Computed values

With LDA, we obtain for BiSbTe$_2$ (P3m1) a volume of 33 Å³ per atom.
With revTPSS, we obtain for Ru$_4$GeSi$_3$ (R3) (+2.4% [0001] uniaxial strain) a calculated smallest direct gap of 0.254 eV.
With PBE+D3(BJ), we obtain for BiVSe$_4$ (Cm) a density of states within about 0.2 eV of the Fermi level of 0.545 states/eV per atom, a spin polarisation near the Fermi level of 9.11 % and a largest spin moment on one atom of 0.318 μB.
With r²SCAN, we obtain for Th$_2$BiPTe$_2$ (P-4m2) a volume of 29 Å³ per atom.
With MACE-MPA-0 (machine-learned potential), we obtain for ZrNb$_3$O$_8$ (Pmmm) a shear modulus (Hill average) of 66.31 GPa, a Young's modulus (Hill average) of 180.3 GPa, a Poisson's ratio (Hill average) of 0.359, a longitudinal speed of sound in a polycrystal of 7.409 km/s, a transverse speed of sound in a polycrystal of 3.471 km/s and an elastic Debye temperature of 501.0 K.
Calculations on NbNO (C2/m) with SevenNet-l3i5+D3(BJ) (machine-learned potential) yield a formation energy of -1.6 eV per atom.
With bond-order (force field), we obtain for CdZnTe$_2$ (P3m1) (-0.8% (0001) biaxial strain) a volume of 30 Å³ per atom.
With MACE-MPA-0 (machine-learned potential), we obtain for hexagonal close-packed sodium a shear modulus (Hill average) of 3.28 GPa, a Young's modulus (Hill average) of 8.63 GPa, an elastic constant C11 of 12.85 GPa, an elastic constant C12 of 7.18 GPa, an elastic constant C13 of 3.63 GPa and an elastic constant C33 of 16.05 GPa. In experiments on Na (Im-3m), the shear modulus is 1.7 GPa (295 K, acoustic). In experiments on Na (bcc, Im-3m), the Young's modulus is 6.8 GPa (298 K).
With PBE, we obtain for NaSb2NbO6 (P4mm) a volume of 15 Å³ per atom.
With PBEsol, we obtain for NdAuCd (P6$_3$/mmc) a density of 11.14 g/cm³, a mean distance to the nearest neighbour of 2.959 Å, a lattice constant a of 4.867 Å, a lattice constant c of 6.596 Å and a mean distance from the Cd site to its 3 nearest neighbours of 2.810 Å.
With PBEsol, we obtain for BaCaSn$_2$O$_6$ (P4/mmm) (constrained to the BaPbSn$_2$O$_6$ lattice) (remark: doubtful: the gap is so narrow that the bands may be inverted) a hole mass (harmonic mean over directions) of 1.849 m_e.
With LDA, we obtain for In$_2$TeSe (R3m) (-4.5% (0001) biaxial strain) a hole mass (harmonic mean over directions) of 0.220 m_e.
With WC, we obtain for ScNiP (F-43m) a hole mass (harmonic mean over directions) of 0.325 m_e.
Calculations on SnSi$_2$O$_6$ (C222) (at a pressure of 12 GPa) with PBE yield a volume of 12 Å³ per atom.
Calculations on CdZn$_4$S$_5$ (R3m) with PET-MAD-S 1.6 (machine-learned potential) (remark: without LO-TO splitting) yield a highest zone-center phonon frequency of 347 cm⁻¹.
With CHGNet 0.3.0 (machine-learned potential), we obtain for CaFeOS (Cmc2$_1$) (remark: doubtful: it relaxed to a cell whose proportions differ from the given one's by over 8%) a volume of 18 Å³ per atom. Measurements on CaFeOS (P63mc) find a volume of 17.29 Å³/atom (293 K, diffraction).
Calculations on Ir$_2$Co$_5$Ni (C2/m) (-1.6% [100] uniaxial strain) with MACE-MPA-0 (machine-learned potential) yield a volume of 12 Å³ per atom.
Calculations on a 2D form of HfSn$_3$S$_8$ (biaxially strained in plane by +1%) with LDA yield a calculated smallest direct gap of 0.804 eV.
Calculations on Y$_3$Sc$_4$GaN$_8$ (Pm) with PBE0 yield a calculated smallest direct gap of 2.126 eV.
With PBEsol, we obtain for alpha-PbO2-type tin dioxide (Pbcn) a lattice constant a of 4.748 Å, a lattice constant b of 5.757 Å, a lattice constant c of 5.254 Å, a density of 6.971 g/cm³, a mean distance to the nearest neighbour of 2.043 Å and a shortest distance from O to its first shell of neighbours of 2.043 Å. Measurements on it find a = 4.714, b = 5.727, c = 5.214 Å (powder, X-ray diffraction, on the paper's own axes). Measurements on SnO2 (rutile, P42/mnm) find a density of 6.994 g/cm³.
With PBEsol, we obtain for gadolinium bismuthide (GdBi) (Fm-3m) (+0.8% (111) biaxial strain) a largest spin moment on one atom of 6.779 μB, an energy relative to the unstrained cell of 0.826 meV/atom and a mean in-plane stress, positive in tension of 0.633 GPa.
Calculations on LiFe$_6$Ge$_4$ (R-3m) (+1.5% (0001) biaxial strain, out-of-plane dimension fixed) with PBEsol yield a mean distance to the nearest neighbour of 2.444 Å, a shortest distance from Li to its first shell of neighbours of 2.434 Å and a longest distance from Li to its first shell of neighbours of 2.434 Å.
Calculations on silica (SiO$_2$) (P6$_2$22) with PBE (remark: doubtful: it includes the strain energy of another functional's geometry) yield a formation energy of -2.8 eV per atom. Experiment gives SiO2 (α-quartz, P3121) a formation enthalpy of -910.4 kJ/mol (single crystal, 298 K).
Calculations on monoclinic cobalt monogermanide (C2/m) (+1.6% (001) biaxial strain) with PET-MAD-S 1.6 (machine-learned potential) yield an energy relative to the unstrained cell of 6.006 meV/atom and a mean in-plane stress, positive in tension of 4.469 GPa.